DFT results

Q: What does HSE give for Ag5BiTe6 in C2/m?
A: The mean density of states in a window of roughly ±0.4 eV centred on EF is 0.481 states/eV per atom.

Task: estimate the GGA-PBEsol result for a (100)-oriented Ga2MgY2 surface in P4/mbm (t_film = 14.6 Å).
Answer: workfunction 3.28 eV

In the lab, Ti3Pt (Pm-3n) shows a volume of 15.91 Å³/atom (diffraction).
Task: estimate the GGA-PBEsol result for Ti3Pt in Pm-3n.
Answer: volume per atom 15.5 A^3/atom

Q: What does r²SCAN give for GePbPd6Sc in P-6?
A: The formation energy from the elements is -0.50 eV/atom.